compound	space group	case	theory	remark	result	measured
Ga₆NP₂As₃	P3m1, No. 156	-	DFT (r2SCAN)	-	density 4.987 g/cm³; mean distance to the nearest neighbour 2.291 Å; lattice constant a 3.839 Å; lattice constant c 18.76 Å; mean distance from the Ga site to its first shell of neighbours 2.345 Å	-
RhSbSe	P2₁3, No. 198	-	hybrid DFT (HSE06)	-	computed band gap 1.2 eV	-
MoN (molybdenum mononitride)	P6₃/mmc, No. 194	+1.2% biaxial strain in the (10-10) plane	rMS-RPBEl	-	computed band gap 0.0 eV	unstrained MoN (phase not stated): band gap = 0 eV (a metal, no gap)
AgY₂Sc	P4/mmm, No. 123	-	hybrid DFT (HSE06)	-	computed band gap 0.0 eV	-
BaAuIn₃	I4mm, No. 107	-	optPBE-vdW	-	bulk modulus 42 GPa	-
Zn₄SSeTe₂	P3m1, No. 156	-	DFT (PBEsol)	-	lowest optical phonon at the zone centre (negative if imaginary) 34.66 cm⁻¹	-
VAgSi₂	P4/mmm, No. 123	-	DFT (PBEsol)	doubtful: the cell is unstable against strain in DFT	elastic constant C11 278.2 GPa; elastic constant C12 69.18 GPa; elastic constant C13 73.37 GPa; elastic constant C33 199.5 GPa; elastic constant C44 -92.62 GPa	-
ZB indium phosphide	-	+0.8% uniaxial strain along [110]	PET-MAD-S 1.6 (machine-learned potential)	-	energy relative to the unstrained cell 0.290 meV/atom; uniaxial stress, positive in tension 0.550 GPa	-
CaZn2Ge2	C2/m	on the lattice of SrZn2Ge2	rVV10	-	density of states within about 0.2 eV of the Fermi level 0.169 states/eV per atom	-
pyrochlore Lu₂V₂O₇	-	at 3 GPa	hybrid DFT (HSE06)	-	largest spin moment on one atom 0.876 μB	Lu2V2O7 (Fd-3m) at ambient pressure: ordered moment = 0.97 μB (powder, for V, 5 K, SQUID saturation moment per V)
Hf₄ZnAlC₂	P-6m2, No. 187	-	DFT (PBEsol)	-	lowest optical phonon at the zone centre (negative if imaginary) 44.44 cm⁻¹	-
Zn2TiSnO6	R3	-	DFT (r2SCAN)	-	lowest optical phonon at the zone centre (negative if imaginary) 121.3 cm⁻¹	-
Ca4BiTeSBr	I-4m2	-	hybrid DFT (HSE06)	-	formation energy -1.7 eV per atom	-
Cu₄TeSe₅	I4/m, No. 87	-	DFT (r2SCAN)	-	formation energy 0.0 eV per atom	-
KAgAlGaS4	I-4	-	hybrid DFT (HSE06)	-	bulk modulus 51 GPa	-
chalcopyrite-type CuPN₂	-	-	hybrid DFT (HSE06)	-	computed smallest direct gap 3.659 eV	-
Co₅Li	P4/mmm, No. 123	-	DFT (r2SCAN)	-	volume 11 Å³ per atom	-
LaLuSi₂O₇	C2, No. 5	-	DFT (PBEsol)	doubtful	hole mass (harmonic mean over directions) 1.934 m_e	-
Ga₂At₃	I4₁/amd, No. 141	-	SCAN+rVV10	-	volume 36 Å³ per atom	-
VZr₂Se₆	P-31m, No. 162	-	HSE06+D3(BJ)	doubtful: the run may have ended in a false, metastable or unconverged electronic or spin state	formation energy -1.3 eV per atom	-
MgV₂O₆ (magnesium metavanadate)	C2/m, No. 12	+1.6% biaxial strain in the (001) plane	DFT (r2SCAN)	doubtful: this method may have relaxed the cell to another structure than the given one	longest distance from O to its first shell of neighbours 2.301 Å; strain normal to the (001) plane -1.406 %	-
Rb₂K₃NaO₂Te	Pmm2, No. 25	-	DFT-LDA	-	mean electron effective mass 0.35 electron masses	-
TiNb₂Mo₃	P4/mmm, No. 123	-	hybrid DFT (HSE06)	-	density of states within about 0.2 eV of the Fermi level 0.904 states/eV per atom	-
rhombohedral Bi2Te3	R-3m	-3.6% uniaxial strain along [1-100]	rVV10	without LO-TO splitting	highest zone-center phonon frequency 136 cm⁻¹	unstrained Bi2Te3 (R-3m): highest zone-centre phonon = 132.1 cm⁻¹ (Raman)